{"compound": "MgCdTe2", "space_group": "R3m", "system": "(11-20) surface, 4.6 Å film", "method": "r2SCAN", "electron affinity [eV]": 3.08}
{"compound": "hexagonal niobium disilicide", "method": "r2SCAN", "mean density of states in a window of roughly ±0.2 eV centred on EF [states/eV per atom]": 0.337}
{"compound": "NbWAl6", "space_group": "Cmmm", "system": "neutral antisite aluminum on the niobium sublattice (Al_Nb), 32-atom cell", "method": "LDA", "mean density of states in a window of roughly ±0.4 eV centred on EF [states/eV per atom]": 0.366}
{"compound": "zinc-blende gallium mononitride(1 1 0) surface", "space_group": "F-43m", "system": "9.5 Å film", "method": "LDA", "remark": "doubtful: it includes the strain energy of another functional's geometry", "surface energy σ [J m-2]": 2.38}
{"compound": "wurtzite InAs", "space_group": "P63mc", "system": "neutral As-on-In antisite, under -3% of biaxial strain in the (0001) plane, 36-atom cell, In-rich", "method": "PET-MAD-S 1.6 (machine-learned potential)", "defect formation energy [eV]": 2.49}
{"compound": "β-gallium sesquioxide(1 0 0) surface", "system": "11.9 Å film", "method": "PBEsol", "calculated band-gap energy [eV]": 2.20, "expt.": "bulk Ga2O3 (β, C2/m): optical gap 4.7 eV (single crystal, (100) face, UV transmission)"}
{"compound": "CoNiCu", "space_group": "P3m1", "method": "PET-OMat-S (machine-learned potential)", "elastic stiffness constant C44 [GPa]": 62.74, "ν_VRH": 0.313, "longitudinal wave speed cL in a polycrystal [km s⁻¹]": 5.553, "polycrystalline shear wave velocity [km s⁻¹]": 2.895, "Debye characteristic temperature from elastic data [K]": 431.9}
{"compound": "hcp elemental iron(11-20) surface", "space_group": "P6_3/mmc", "system": "7.3 Å film", "method": "MS2", "remark": "doubtful: it includes the strain energy of another functional's geometry", "surface energy σ [J m-2]": 4.23, "expt.": "Fe (phase not stated): mean surface energy 2 J/m² (high temperature, creep of wires)"}
{"compound": "InGaAlAs3(0 1 0) surface", "space_group": "Imm2", "system": "8.3 Å film", "method": "PBEsol", "calculated band-gap energy [eV]": 1.02}
{"compound": "GaAsP2Se6", "space_group": "R3", "system": "2D form, 1 layer", "method": "r2SCAN+rVV10", "remark": "doubtful: it includes the strain energy of another functional's geometry", "formation enthalpy [eV per atom]": -0.03}
{"compound": "Ge4Si", "space_group": "R-3m", "system": "phosphorus at the silicon position (P_Si), 1 in 14", "method": "WC", "calculated maximum gap around the Fermi energy [eV]": 0.278, "calculated energy separation between the highest filled and lowest empty states [eV]": 0.000, "expt.": "undoped Ge0.8Si0.2 (diamond, random alloy, Fd-3m): band gap 0.85 eV (300 K)"}
{"compound": "TaNb", "system": "(010) film, about 14 Å thick ({110} on the underlying cubic axes), with V for the outermost Nb", "method": "LDA (VWN)", "mean density of states in a window of roughly ±0.2 eV centred on EF [states/eV per atom]": 1.496}
{"compound": "LaPtNiSi2", "space_group": "I4mm", "method": "PBEsol", "mean density of states in a window of roughly ±0.2 eV centred on EF [states/eV per atom]": 0.436}
{"compound": "L10 NiCu", "space_group": "P4/mmm", "method": "LDA", "remark": "doubtful", "mean density of states in a window of roughly ±0.2 eV centred on EF [states/eV per atom]": 1.131}
{"compound": "TaRe", "space_group": "Cmmm", "system": "niobium at the tantalum position (Nb_Ta), 1 in 16", "method": "PBEsol", "remark": "doubtful: it includes the strain energy of another functional's geometry", "energy of substitution [eV]": 0.12}
{"compound": "Pt3PdBiSb7", "space_group": "R3", "method": "PBE", "volumetric mass density [g/cm3]": 10.17, "avg. NN distance rNN [Å]": 2.714, "a-axis lattice constant [Å]": 9.393, "c-axis length [Å]": 11.23, "mean interatomic distance between bismuth and its 4 nearest neighbouring atoms [Å]": 2.831, "mean interatomic distance between antimony and its 4 nearest neighbouring atoms [Å]": 2.760}
{"compound": "beta-trisilicon tetranitride(0001) surface", "system": "7.3 Å film", "method": "HSE06@PBE", "calculated band-gap energy [eV]": 3.35, "expt.": "bulk Si3N4 (cubic spinel, Fd-3m): band gap 4.8 eV (powder, soft X-ray absorption and emission spectroscopy)"}
{"compound": "CoCu2(0 0 1) surface", "space_group": "I4/mmm", "system": "11.2 Å film", "method": "RPBE", "electron work function [eV]": 4.35}
{"compound": "In2CTe", "space_group": "R3m", "system": "neutral indium vacancy defect (Vac_In) (3-fold site), 28-atom cell", "method": "PBE", "mean outward relaxation of the nearest neighbours around the defect [Å]": 0.543, "largest displacement of a host atom [Å]": 0.543}
{"compound": "ZrMoN2", "space_group": "P-6m2", "method": "PET-OMat-S (machine-learned potential)", "atomic volume [Å³ per atom]": 10.9}
{"compound": "zinc-blende gallium bismide", "system": "neutral bismuth self-interstitial (Bi_i), 32-atom cell", "method": "PBE", "mean density of states in a window of roughly ±0.4 eV centred on EF [states/eV per atom]": 0.176}
{"compound": "InGaN2(11-20) surface", "space_group": "P3m1", "system": "6.7 Å film", "method": "LDA", "remark": "doubtful: it includes the strain energy of another functional's geometry", "surface energy σ [J m-2]": 1.54}
{"compound": "BaCdSbF(1 0 0) surface", "space_group": "P4/nmm", "system": "9.3 Å film", "method": "PBE+D3(BJ)", "calculated band-gap energy [eV]": 0.80}
{"compound": "Zn2SnGeO6", "space_group": "R3", "system": "neutral zinc vacancy defect (Vac_Zn) (site 2 of 2), 40-atom cell", "method": "PBEsol", "total spin magnetic moment of the cell [Bohr magnetons]": 1.997, "maximum spin magnetic moment on a single atom [Bohr magnetons]": 0.180}
{"compound": "GeSi5N8", "space_group": "I-4", "system": "neutral silicon vacancy defect (Vac_Si) (site 2 of 2), 56-atom cell", "method": "r2SCAN", "total spin magnetic moment of the cell [Bohr magnetons]": 4, "maximum spin magnetic moment on a single atom [Bohr magnetons]": 0.452}
{"compound": "TiNiGe", "space_group": "Pnma", "system": "(100) surface, 12.2 Å film", "method": "PBEsol", "remark": "doubtful: it includes the strain energy of another functional's geometry", "surface energy σ [J m-2]": 2.64}
{"compound": "MgZn3S2Se2", "space_group": "P3m1", "system": "neutral selenium self-interstitial (Se_i), 32-atom cell", "method": "HSE06@PBE", "calculated maximum gap around the Fermi energy [eV]": 2.414, "calculated energy separation between the highest filled and lowest empty states [eV]": 2.414}
{"compound": "KLaTi2O6", "space_group": "Amm2", "system": "fluorine at the oxygen position (F_O) (site 2 of 3), 8.33% F", "method": "PBEsol", "remark": "doubtful: the moment doesn't fit the electron count, so bands are partly filled on this k-mesh", "calculated maximum gap around the Fermi energy [eV]": 2.227, "calculated energy separation between the highest filled and lowest empty states [eV]": 0.000}
{"compound": "Ba2ZrSnO6", "space_group": "P4/mmm", "system": "nitrogen at the oxygen position (N_O) (next to 2 Sn), 16.7% N", "method": "HSE06", "total spin magnetic moment of the cell [Bohr magnetons]": 1, "maximum spin magnetic moment on a single atom [Bohr magnetons]": 0.642}
{"compound": "K4NaAgCl6", "space_group": "Cmmm", "method": "PBE+D3", "remark": "doubtful: it includes the strain energy of another functional's geometry", "mixing energy relative to K2NaCl3 and K2AgCl3 in the I4/mmm structure [meV atom⁻¹]": 0.120}
{"compound": "B4PN3", "space_group": "P-43m", "system": "neutral antisite phosphorus on the nitrogen sublattice (P_N), 64-atom cell", "method": "PBE", "mean outward relaxation of the nearest neighbours around the defect [Å]": 0.229, "largest displacement of a host atom [Å]": 0.231}
{"compound": "Cd3HgZnSe5", "space_group": "Cm", "method": "PBE", "remark": "doubtful: the gap is so narrow that the bands may be inverted", "hole effective mass (harmonic mean over directions) [m₀]": 0.093}